First-principles data

La7YO12 [Pm, No. 6], -1.6% (001) biaxial strain | HSE | calculated lowest direct band-gap energy E_dir: 4.028 eV | E_strain: 5.746 meV per atom | average in-plane stress (tensile positive): -3.606 GPa
Ag2GeS3 [Cmc21, No. 36] | HSE | calculated bandgap: 1.8 eV [expt.: optical gap = 2.04 eV (extrapolated as for an indirect gap, at an unstated temperature, by diffuse reflectance, on a polycrystalline sample)]
Hf2ZnAl [Amm2, No. 38] | SOGGA | DOS within ~0.2 eV of E_F: 0.788 states/eV per atom | average electron speed at the Fermi level: 3.803 10⁵ m/s | total-energy difference E − E_Pmmm: -30.03 meV per atom
Mn2NiMoO6 [R3, No. 146] | EV93 (remark: doubtful) | net spin moment: 0.7 Bohr magnetons per atom
Ce2AgAuSi2 [P3m1, No. 156] | GGA-PBEsol (remark: doubtful: the average over energy may be far from the value at the Fermi level itself, and can even change the other way) | DOS within ~0.2 eV of E_F: 3.041 states/eV per atom
CoZr4N5 [I4/m, No. 87], spin-unpolarized | r²SCAN | DOS within ~0.4 eV of E_F: 0.552 states/eV per atom | energy difference ΔE relative to the calculation started from ferromagnetic (FM) order: 1415 meV per Co atom
La4CoBi2 [Cmmm, No. 65] | r²SCAN | average volume per atom: 31 Å^3/atom
TiGe [P63/mmc, No. 194] | MACE-MPA-0 (machine-learned potential) | average volume per atom: 22 Å^3/atom
Fe2Ni7 [P-62m] | EAM (force field) | K_0: 202 GPa
Ti3MoCo2Si3 [Amm2, No. 38], -2% (001) biaxial strain | HSEsol+SOC | DOS within ~0.2 eV of E_F: 0.368 states/eV per atom
Mg5Y3 [I4/mmm] | MACE-MPA-0 (machine-learned potential) | Hill-averaged shear modulus G_H: 24.40 GPa | VRH-averaged elastic modulus E: 61.35 GPa | stiffness matrix element C11: 83.67 GPa | stiffness matrix element C12: 6.66 GPa | stiffness matrix element C13: 35.63 GPa | stiffness matrix element C33: 56.16 GPa
trimanganese silicide (Mn3Si) [Pm-3n, No. 223], at p = 2 GPa | PBEsol+DMFT | largest screened d-shell local moment in the paramagnetic phase: 0.706 μB | largest equal-time local magnetic moment of any d shell: 2.057 μB | QP mass enhancement: 1.806
ZrZnInAl [Pmmm] | r²SCAN | formation energy: -0.4 eV/atom
hexagonal close-packed titanium, shear strain of +6.75% between the [0001] and [11-20] directions | SG4 (remark: doubtful: the average over energy may be far from the value at the Fermi level itself, and can even change the other way) | DOS within ~0.2 eV of E_F: 1.153 states/eV per atom
NbCo2 [P63/mmc, No. 194], +0.8% (0001) biaxial strain | rVV10 | net spin moment: 0.2 Bohr magnetons per atom
P4Te3 [R-3m] | WC | DOS within ~0.2 eV of E_F: 0.187 states/eV per atom
Pt5Ni7 [P2] | MACE-MPA-0 (machine-learned potential) (remark: without LO-TO splitting) | highest optical phonon frequency at Γ: 240 cm^-1
LaTaSbO6 [P312, No. 149] | SevenNet-l3i5 (machine-learned potential) | average volume per atom: 15 Å^3/atom
In2ZrCl6 [P-31m], at 3 GPa | vdW-DF-cx | calculated lowest direct band-gap energy E_dir: 1.581 eV
TaPdTe4 [Cm, No. 8] | r²SCAN | DOS within ~0.2 eV of E_F: 0.538 states/eV per atom
Ga3AlNAs3 [Pmm2, No. 25] | r²SCAN | formation energy: -0.4 eV/atom
Eu2BiSb2 [Immm] | PET-OMat-S (machine-learned potential) (remark: without LO-TO splitting) | highest optical phonon frequency at Γ: 133 cm^-1
GaSCl [P3m1, No. 156] | r²SCAN | calculated bandgap: 3.1 eV
ordered Mg0.25Cd0.75S [P21/m, No. 11] | HSE | calculated lowest direct band-gap energy E_dir: 1.766 eV
CoRuNi16 [C2/m, No. 12] | r²SCAN | DOS within ~0.4 eV of E_F: 1.050 states/eV per atom | spin polarization near the Fermi level: -67.09 % | largest local magnetic moment (spin contribution): 2.062 μB
CaVS3 [Cmc21, No. 36] | r²SCAN (remark: doubtful: it includes the strain energy of another functional's geometry) | formation energy: -1.4 eV/atom
CoAgSn2 [P-3m1, No. 164] | r²SCAN | formation energy: 0.1 eV/atom
La2SnBr2 [R-3m, No. 166], -1% (0001) biaxial strain | HSE06+D3 | calculated bandgap: 0.5 eV
Cd3SeTe2 [P-3m1, No. 164] | r²SCAN | DOS within ~0.2 eV of E_F: 0.298 states/eV per atom
Fe5Pt2PdNi2 [P4/mmm], -1.2% biaxial strain in the (100) plane | GGA-PBEsol | calculated bandgap: 0.0 eV
In3AsS3 [Cm, No. 8], -1.5% (010) biaxial strain | GGA-PBEsol | E_strain: 2.929 meV per atom | average in-plane stress (tensile positive): -0.917 GPa
PbAu2SiSe4 [I222, No. 23] | MS0 | CBM effective mass: 0.53 mₑ